DFT results

Calculations on rock-salt ZnO (-0.5% uniaxial strain along [001]) with r²SCAN (remark: without LO-TO splitting) yield a highest-frequency Γ mode without LO–TO splitting of 258 cm^-1. As measured, ZnO (P63mc) has a highest zone-centre phonon of 552 cm⁻¹ (the silent B1 mode, at 10 K, by inelastic neutron scattering, on a single crystal).
With HSE06, we obtain for Au₃Ag₂In (P-6m2) a computed band gap E_g of 0.00 eV.
With HSE06, we obtain for Sr₂SnS₃Se (Ama2) a computed band gap E_g of 3.22 eV.
With LDA, we obtain for Zr2S (P-3m1) (remark: without LO-TO splitting) a highest-frequency Γ mode without LO–TO splitting of 385 cm^-1.
Calculations on Ag₂Au (I4/mmm) (+3% biaxial strain in the (001) plane) with r²SCAN yield a min. optical phonon freq. at Γ (imag. as negative) of 87.88 cm^-1.
With PBEsol, we obtain for CaCu₂Si (R-3m) a density of electronic states g(E) within roughly 0.2 eV on either side of the Fermi level of 0.343 states/eV per atom, an average electron speed at the Fermi level of 6.884 10⁵ m/s, an arithmetic mean of the Voigt and Reuss shear moduli of 39.65 GPa, a Hill Young's modulus E_H of 100.9 GPa, an elastic constant C11 of 200.6 GPa and an elastic constant C12 of 57.80 GPa.
With HSEsol, we obtain for cubic Laves phase TiCr₂ a min. optical phonon freq. at Γ (imag. as negative) of 248.8 cm^-1.
With PBEsol, we obtain for Rh₄As₄SO₃ (Cm) a volume of 14.3 Å³ per atom.
Calculations on In4PBiSb2 (Amm2) with PET-MAD-S 1.6 (machine-learned potential) (remark: without LO-TO splitting) yield a highest-frequency Γ mode without LO–TO splitting of 273 cm^-1.
With PBEsol, we obtain for Al₂NP (Pmc2₁) (at 4 GPa) (remark: without LO-TO splitting) a highest-frequency Γ mode without LO–TO splitting of 693 cm^-1.
Calculations on ZnHfBi (P4/nmm) with PBEsol yield an elastic constant C33 of 136.0 GPa, an elastic constant C44 of 39.17 GPa, a polycrystalline Poisson's ratio ν (Hill average) of 0.286, a longitudinal sound velocity v_l (polycrystalline) of 3.339 km s⁻¹, a polycrystalline transverse sound velocity of 1.829 km s⁻¹ and a Debye temperature Θ_D from the average sound velocity of 217.7 K.
With r²SCAN, we obtain for TaRu3Ga2 (P4/mmm) (remark: without LO-TO splitting) a highest-frequency Γ mode without LO–TO splitting of 259 cm^-1.
With EAM (force field), we obtain for Ta₅Co (Cmmm) a compression modulus of 167 GPa.
With HLE16, we obtain for BeZn2CdSeTe3 (Pm) (at 4 GPa) an average electronic part of the relative permittivity of 6.062 and a long-wavelength refractive index n_∞ averaged over polarisation directions of 2.462.
With TASK, we obtain for Au₂HgGeS₂Se₂ (C2) (remark: doubtful) a directionally averaged hole effective mass (harmonic mean) of 0.998 m_0.
Calculations on ordered LiBa₀.₅Ca₀.₅P (P-3m1) with optB88-vdW yield a Debye temperature Θ_D from the average sound velocity of 393.7 K.
With PBEsol, we obtain for NbVFe2Sb2 (P-4m2) a maximum zone-centre vibrational frequency of the computational cell of 344.2 cm^-1 and an enthalpy of mixing ΔH_mix from the F-43m end members NbFeSb and VFeSb of 14.34 meV atom⁻¹.
With HSE06, we obtain for Ba8SiGe3O16 (Pm) a volume of 16.8 Å³ per atom.
Calculations on CaAuAl4Ge2 (R-3m) with r²SCAN yield a min. optical phonon freq. at Γ (imag. as negative) of 69.29 cm^-1.
Calculations on MgCN₂ (R-3m) with LDA yield a volume of 10.6 Å³ per atom.
Calculations on Ta₃B₂ (P4/mbm) with LDA yield a density of electronic states g(E) within roughly 0.2 eV on either side of the Fermi level of 0.265 states/eV per atom.
Calculations on Co₂FeGa (P4/mmm) (on the lattice of Co2FeAl) with r²SCAN+SOC yield a magnetic moment of 1.28 μB per atom. Experimentally, unstrained Co2FeGa (Fm-3m) has a net moment of 1.26 μB/atom.
Calculations on As₂Se₃ (P-3m1) (+2.4% biaxial strain in the (0001) plane, other dimensions held) with B1WC yield a computed band gap E_g of 0.86 eV. In the lab, As2Se3 (P21/c) shows a band gap of 1.99 eV (an indirect gap, at 10 K, by electroabsorption, on a single crystal).
With HSE06, we obtain for CuAu-type CuInS₂ (+0.5% biaxial strain in the (001) plane) a volume of 21.6 Å³ per atom. In the lab, unstrained CuInS2 (I-42d) shows a volume of 21.22 Å³/atom (diffraction).
Calculations on InAl₂As₃ (Pmn2₁) with PET-OMAD-S (machine-learned potential) yield a Debye temperature Θ_D from the average sound velocity of 303.6 K.
With r²SCAN+SOC, we obtain for Bi2Sn3P6 (R3m) a computed band gap E_g of 0.00 eV.
Calculations on Ba₄AsBr₂Cl₃ (Imm2) with PBEsol yield a formation enthalpy of -2.18 eV/atom.
Calculations on TiMo2GaC2 (P63/mmc) with r²SCAN yield a computed band gap E_g of 0.00 eV.
With PET-OMAD-S (machine-learned potential), we obtain for Bi₂O₂Se (I4/mmm) (at 10 GPa) a volume of 16.5 Å³ per atom. When Bi2O2Se (I4/mmm) at ambient pressure is measured, the volume is 18.49 Å³/atom (diffraction).
Calculations on fluorite-type CoSi₂ (Fm-3m) with PBEsol yield a density of electronic states g(E) within roughly 0.2 eV on either side of the Fermi level of 0.343 states/eV per atom, an average electron speed at the Fermi level of 7.513 10⁵ m/s, a Drude ħω_p (rms average over x, y and z) of 6.465 eV and an orientationally averaged ρλ figure of merit of 9.210 10⁻¹⁶ Ω m². Experiment gives it a plasma energy of 5.8 eV (optical).
With r²SCAN, we obtain for Mg₆SSe₂Te₃ (Pm) a volume of 29.1 Å³ per atom.
With PBEsol, we obtain for CrRh2Sn (I4/mmm) (+1% uniaxial strain along [110]) a volume of 14.8 Å³ per atom.